Computed values

With PET-OMat-S (machine-learned potential), we obtain for orthorhombic strontium nickel oxide (Sr2Ni3O5) [Cmmm] (remark: without LO-TO splitting) a top optical phonon of 603 cm⁻¹.

Calculations on monoclinic intermetallic Fe5Pt2 [C2/m] with MACE-MPA-0 (machine-learned potential) (remark: without LO-TO splitting) yield a top optical phonon of 236 cm⁻¹.

Calculations on hexagonal calcium nickel silicide (CaNiSi2) [P63/mmc] with DFT (PBEsol) (remark: without LO-TO splitting) yield a top optical phonon of 354 cm⁻¹.

With r2SCAN meta-GGA, we obtain for 4H-ZnS [P63mc] (started as P63mc) (remark: without LO-TO splitting) a top optical phonon of 340 cm⁻¹. Experiment gives ZnS (F-43m) a highest zone-centre phonon of 277 cm⁻¹ (Raman scattering at room temperature).

With PET-MAD-S 1.6 (machine-learned potential), we obtain for rhombohedral As5 Ga1 In7 Sb3 [R3m] (remark: without LO-TO splitting) a top optical phonon of 244 cm⁻¹.

Calculations on orthorhombic intermetallic Mo4Au [Fmmm] with EAM (force field) (remark: without LO-TO splitting) yield a top optical phonon of 275 cm⁻¹.

Calculations on cubic intermetallic ZrIr7 [Fm-3m] with PET-OMat-S (machine-learned potential) (remark: without LO-TO splitting) yield a top optical phonon of 217 cm⁻¹.

With rVV10, we obtain for triclinic C10H7Sb3 [P-1] (remark: without LO-TO splitting) a top optical phonon of 3089 cm⁻¹.